L12 titanium trialuminide, Al-site Mg (MgAl), substitution level 1/24
functional: r²SCAN
density of states within about 0.4 eV of the Fermi level: 0.510 states/eV per atom

L12 VRh$_3$, Rh-site Mn (Mn$_{Rh}$), substitution level 1/24
functional: r2SCAN+rVV10
density of states within about 0.4 eV of the Fermi level: 0.690 states/eV per atom
spin polarisation near the Fermi level: -7.89 %
net spin moment of the cell: 2.052 μB
largest spin moment on one atom: 3.404 μB

Sc4CuSeS2 [P2/m]
functional: r²SCAN
density of states within about 0.4 eV of the Fermi level: 0.531 states/eV per atom

Mg$_2$Sc$_2$Ag$_3$ [R$\bar{3}$m], Sc-site W (WSc), substitution level 1/8
functional: HSE12
density of states within about 0.4 eV of the Fermi level: 0.427 states/eV per atom

TiRh2Ni [P4/mmm], Al substituting for Ni, 1 in 8
functional: GGA-PBEsol
density of states within about 0.4 eV of the Fermi level: 0.832 states/eV per atom

Ruddlesden–Popper Sr$_3$V$_2$O$_7$
functional: r²SCAN
density of states within about 0.4 eV of the Fermi level: 0.315 states/eV per atom

Pd$_2$ZnIn [P4/mmm], neutral In monovacancy (VIn), 32-atom host supercell
functional: r2SCAN+SOC
density of states within about 0.4 eV of the Fermi level: 0.381 states/eV per atom

MnFe$_4$PdNi$_4$ [P4mm]
functional: LDA
density of states within about 0.4 eV of the Fermi level: 1.130 states/eV per atom
spin polarisation near the Fermi level: -10.18 %
largest spin moment on one atom: 2.581 μB

Y$_2$IrNi$_3$As$_4$ [P$\bar{4}$m2], neutral Ir-on-Ni antisite defect (IrNi) (4-fold site), 30-atom host supercell
functional: HSE
density of states within about 0.4 eV of the Fermi level: 0.289 states/eV per atom

Mn$_4$Co$_5$Ni [P4/mmm]
functional: GGA-PBEsol
density of states within about 0.4 eV of the Fermi level: 1.209 states/eV per atom
spin polarisation near the Fermi level: 17.35 %
largest spin moment on one atom: 2.715 μB

Pd3Au12In [P4/mmm], Zn substituting for Pd (site 1 of 2), 1 in 6
functional: r2SCAN+rVV10
density of states within about 0.4 eV of the Fermi level: 0.320 states/eV per atom

Sc3AuAl2 [P4/mmm]
functional: HSE
density of states within about 0.4 eV of the Fermi level: 0.479 states/eV per atom
shear modulus (Hill average): 47.03 GPa
Young's modulus (Hill average): 120.1 GPa
elastic constant C11: 119.2 GPa
elastic constant C12: 83.49 GPa
elastic constant C13: 68.86 GPa

YFe$_6$Ga$_6$ [Immm]
functional: HSEsol
density of states within about 0.4 eV of the Fermi level: 0.353 states/eV per atom
spin polarisation near the Fermi level: -16.76 %
largest spin moment on one atom: 2.849 μB
expt.: YFe6Ga6 (alloy, I4/mmm): ordered moment = 1.68 μB (for Fe, 15 K, neutron powder diffraction)

NbW$_3$Se$_6$Te$_2$ [Pm], neutral Li interstitial defect (Li$_{i}$), 24-atom host supercell
functional: HSE
remark: doubtful: the cells may differ in a second way, such as a distortion that only some of them made, so their differences needn't come from the stated change
density of states within about 0.4 eV of the Fermi level: 0.158 states/eV per atom

BaAg$_3$Te$_3$ [R$\bar{3}$], neutral Ba monovacancy (VBa), 28-atom host supercell
functional: HSE
density of states within about 0.4 eV of the Fermi level: 0.645 states/eV per atom

Ba2CaPd3Bi4 [P-4m2]
functional: HISS
density of states within about 0.4 eV of the Fermi level: 0.396 states/eV per atom

Pd$_2$Te$_3$ [R$\bar{3}$m], neutral Te-on-Pd antisite defect (TePd), 35-atom host supercell
functional: GGA-PBEsol
density of states within about 0.4 eV of the Fermi level: 0.516 states/eV per atom

La$_6$Al$_2$NO [Fm$\bar{3}$m], Al-site Fe (FeAl), substitution level 1/8
functional: GGA-PBEsol
density of states within about 0.4 eV of the Fermi level: 0.734 states/eV per atom
spin polarisation near the Fermi level: -10.78 %
largest spin moment on one atom: 3.060 μB

Hf$_6$NbC$_7$ [R$\bar{3}$m]
functional: r²SCAN
density of states within about 0.4 eV of the Fermi level: 0.178 states/eV per atom

WGeSi [P4mm], Si-site Ga (GaSi) (next to 1 Ge, 4 Si and 5 W), substitution level 1/16
functional: SOGGA11
density of states within about 0.4 eV of the Fermi level: 0.202 states/eV per atom

Pd2CuSn [P4/mmm]
functional: vdW-DF-cx
density of states within about 0.4 eV of the Fermi level: 0.480 states/eV per atom

NbWTe4 [P-3m1], neutral Te vacancy (site 4 of 4), 48-atom cell
functional: mBEEF
remark: doubtful: the cells may differ in a second way, such as a distortion that only some of them made, so their differences needn't come from the stated change
density of states within about 0.4 eV of the Fermi level: 0.325 states/eV per atom

RhCo7 [P-6m2], Ni substituting for Co (site 2 of 3), 1 in 21
functional: r²SCAN
density of states within about 0.4 eV of the Fermi level: 0.827 states/eV per atom
spin polarisation near the Fermi level: -63.45 %
net spin moment of the cell: 39.58 μB
largest spin moment on one atom: 1.949 μB

ZrTi$_4$NbN$_6$ [P2/m]
functional: vdW-DF-cx
density of states within about 0.4 eV of the Fermi level: 0.452 states/eV per atom